C10H6N2O4 (P-1) / PET-OMat-S+D3(BJ) (machine-learned potential) (remark: without LO-TO splitting) / maximum zone-center phonon frequency (no LO-TO splitting) 3201 1/cm
ordered Ba₀.₅Sr₀.₅Zn (R3m, No. 160) / MACE-MPA-0 (machine-learned potential) (remark: without LO-TO splitting) / maximum zone-center phonon frequency (no LO-TO splitting) 124 1/cm
SrRhHgGa2 (P4/mmm) / vdW-DF3-opt2 (remark: without LO-TO splitting) / maximum zone-center phonon frequency (no LO-TO splitting) 304 1/cm
Ir₂NiPt (Cmcm, No. 63) / MACE-MPA-0 (machine-learned potential) (remark: without LO-TO splitting) / maximum zone-center phonon frequency (no LO-TO splitting) 196 1/cm
CGeY₂ (P6₃/mmc, No. 194) / HISS (remark: without LO-TO splitting) / maximum zone-center phonon frequency (no LO-TO splitting) 533 1/cm
In₃Mg₂Sc (Cmmm, No. 65) / MACE-MPA-0 (machine-learned potential) (remark: without LO-TO splitting) / maximum zone-center phonon frequency (no LO-TO splitting) 201 1/cm
Cl₆Mn₂Pb (P3̄1m, No. 162) / PET-OMat-S (machine-learned potential) (remark: without LO-TO splitting) / maximum zone-center phonon frequency (no LO-TO splitting) 240 1/cm
IrLaPt₃Rh (Imma, No. 74) / SevenNet-l3i5 (machine-learned potential) (remark: without LO-TO splitting) / maximum zone-center phonon frequency (no LO-TO splitting) 226 1/cm
FeNb₃ (P4/mmm, No. 123) / MACE-MPA-0 (machine-learned potential) (remark: without LO-TO splitting) / maximum zone-center phonon frequency (no LO-TO splitting) 250 1/cm
Ge₆Ta₂Ti (C222, No. 21) / PET-OMat-S (machine-learned potential) (remark: without LO-TO splitting) / maximum zone-center phonon frequency (no LO-TO splitting) 274 1/cm
CH4N2O (P21212) / r2SCAN+D3(BJ) (remark: without LO-TO splitting) / maximum zone-center phonon frequency (no LO-TO splitting) 3613 1/cm
O₆SY₂ (I4̄2m, No. 121) / MACE-MPA-0 (machine-learned potential) (remark: without LO-TO splitting) / maximum zone-center phonon frequency (no LO-TO splitting) 1112 1/cm
AsCa₂SbZn (Cmc2₁, No. 36) / PET-OMAD-S (machine-learned potential) (remark: without LO-TO splitting) / maximum zone-center phonon frequency (no LO-TO splitting) 261 1/cm
Ba4Se3 (R-3m) / HSE (remark: without LO-TO splitting) / maximum zone-center phonon frequency (no LO-TO splitting) 139 1/cm
AlAu₂Pd₃ (Cmmm, No. 65) / PET-OMat-S (machine-learned potential) (remark: without LO-TO splitting) / maximum zone-center phonon frequency (no LO-TO splitting) 264 1/cm
CuGa₅Ru₄ (P4/mmm, No. 123) / GGA-PBEsol (remark: without LO-TO splitting) / maximum zone-center phonon frequency (no LO-TO splitting) 237 1/cm
Ru9Co (P-6m2) / SevenNet-0 (machine-learned potential) (remark: without LO-TO splitting) / maximum zone-center phonon frequency (no LO-TO splitting) 239 1/cm
HgMgTe₄Zn₂ (R3m, No. 160) / MACE-MPA-0+D3(BJ) (machine-learned potential) (remark: without LO-TO splitting) / maximum zone-center phonon frequency (no LO-TO splitting) 264 1/cm
As₄Fe₂MnMo (Pm, No. 6) / PET-OMat-S (machine-learned potential) (remark: without LO-TO splitting) / maximum zone-center phonon frequency (no LO-TO splitting) 291 1/cm
Ag₃CoNi₄ (P4mm, No. 99) / PET-OMat-S (machine-learned potential) (remark: without LO-TO splitting) / maximum zone-center phonon frequency (no LO-TO splitting) 253 1/cm
CaCoFeGe₂ (I4̄m2, No. 119) / PET-OMat-S (machine-learned potential) (remark: without LO-TO splitting) / maximum zone-center phonon frequency (no LO-TO splitting) 303 1/cm
KNaO₆Ta₂ (Amm2, No. 38) / GGA-PBEsol (remark: without LO-TO splitting) / maximum zone-center phonon frequency (no LO-TO splitting) 875 1/cm
AuBa₄Rh (C2/m, No. 12) / MACE-MPA-0 (machine-learned potential) (remark: without LO-TO splitting) / maximum zone-center phonon frequency (no LO-TO splitting) 94 1/cm
Ga₄InLiSe₈ (P4̄2m, No. 111) / PET-OMAD-S (machine-learned potential) (remark: without LO-TO splitting) / maximum zone-center phonon frequency (no LO-TO splitting) 357 1/cm
BaO₆Ru₂Sn (P4/mmm, No. 123) / SevenNet-0 (machine-learned potential) (remark: without LO-TO splitting) / maximum zone-center phonon frequency (no LO-TO splitting) 556 1/cm
SiO2 (P21/c) / r²SCAN (remark: without LO-TO splitting) / maximum zone-center phonon frequency (no LO-TO splitting) 1264 1/cm [experiment: SiO2 (rutile (stishovite), P42/mnm): highest zone-centre phonon = 967 cm⁻¹ (Raman scattering)]
CrMn₃Nb₄ (P4/mmm, No. 123) / PET-OMat-S (machine-learned potential) (remark: without LO-TO splitting) / maximum zone-center phonon frequency (no LO-TO splitting) 292 1/cm
Sc2Zn5Hg (Amm2) / MACE-MPA-0 (machine-learned potential) (remark: without LO-TO splitting) / maximum zone-center phonon frequency (no LO-TO splitting) 191 1/cm
CdMg₂Te₄Zn (Pmm2, No. 25) / GGA-PBEsol (remark: without LO-TO splitting) / maximum zone-center phonon frequency (no LO-TO splitting) 265 1/cm
B₃GaN₄ (Imm2, No. 44) / PET-MAD-S 1.6+D3(BJ) (machine-learned potential) (remark: without LO-TO splitting) / maximum zone-center phonon frequency (no LO-TO splitting) 1595 1/cm
Ge₅Pb₃Se₂Te₆ (Cm, No. 8) / PET-OMat-S (machine-learned potential) (remark: without LO-TO splitting) / maximum zone-center phonon frequency (no LO-TO splitting) 179 1/cm
CuGa₂Ti₆ (P6̄2m, No. 189) / MACE-MPA-0 (machine-learned potential) (remark: without LO-TO splitting) / maximum zone-center phonon frequency (no LO-TO splitting) 232 1/cm